crystal, space group, system, functional, remark, result, measured
ScTaB4, Pmmm, -, PET-OMAD-S (machine-learned potential), without LO-TO splitting, highest optical phonon frequency at Γ 818 cm⁻¹, -
SnGe6C, P3m1, -, PBEsol, -, density of states within about 0.2 eV of the Fermi energy 0.064 states/eV per atom, -
CaMg4Nd, No. 160, -, PBEsol, -, net magnetic moment μ 0.00 μ_B/atom, -
Ni6GaSi2, P-62m, -, rSCAN, -, density of states within about 0.2 eV of the Fermi energy 0.530 states/eV per atom, -
Zr7Nb2, No. 187, -, PET-MAD-S 1.6 (machine-learned potential), -, arithmetic mean of the Voigt and Reuss shear moduli 39.33 GPa; E_Hill 104.0 GPa; C11 173.2 GPa; C12 83.27 GPa; C13 45.17 GPa; C33 183.2 GPa, -
YZrCl2, -, free-standing 2D crystal, LDA, -, density of states within about 0.2 eV of the Fermi energy 0.945 states/eV per atom, -
cubic barium titanium oxide, -, -, MACE-MPA-0+D3(BJ) (machine-learned potential), -, volume 12.9 A^3/atom, volume 13.61 Å³/atom (diffraction)
LaBiSc2O6, No. 123, -, PBE, -, volume 13.6 A^3/atom, -